r2SCAN+rVV10 gives Mg2La3In (space group P4/mmm) a volume of 31.0 Å³ per atom.

PBEsol predicts that ordered Mg₀.₂₅Zn₀.₇₅O (space group I-42m) (+0.5% uniaxial strain along [100]) has a volume of 11.8 Å³ per atom.

PBEsol predicts that SrMgRh₂Ge₂ (space group P-3m1) has a volume of 19.0 Å³ per atom.

LAK predicts that RuTe₂ (space group Pa-3) has a volume of 23.6 Å³ per atom. In experiments on RuTe2 (Pa-3), the volume is 21.75 Å³/atom (diffraction).

HSE06 gives Sc₂Ru₃Ir (space group R-3m) a volume of 16.1 Å³ per atom.

PET-OMat-S (machine-learned potential) gives Cu₃AsSe₄ (space group P-43m) a volume of 22.1 Å³ per atom.

BEEF-vdW gives GaAl₃N₃P (space group Amm2) (at 5 GPa) a volume of 12.7 Å³ per atom.

HSE06+D3 predicts that C3FN (space group P21/m) (remark: doubtful: two programs disagree under rVV10) has a volume of 16.3 Å³ per atom.

rigid-ion Morse (force field) predicts that Sr₄TiSnO₈ (space group C2/m) (remark: doubtful) has a volume of 14.4 Å³ per atom.

PET-OMat-S (machine-learned potential) predicts that SrMnRuP₂ (space group I-4m2) (remark: not the ground state) has a volume of 18.1 Å³ per atom.

PET-OMat-S (machine-learned potential) gives CrB-type ScSi (space group Cmcm) (at 5 GPa) a volume of 17.4 Å³ per atom.

r2SCAN predicts that Zr2IrPtCu2Al2 (space group P-4m2) has a volume of 15.7 Å³ per atom.

HSE06 gives PdAg5 (space group P2/m) a volume of 17.2 Å³ per atom.

HSE06 predicts that SrYScTe₄ (space group P2/m) has a volume of 36.0 Å³ per atom.

vdW-DF2 gives Cs₃SO₄Cl (space group P-43m) a volume of 27.7 Å³ per atom.

optB88-vdW gives WC-type OsB a volume of 10.6 Å³ per atom.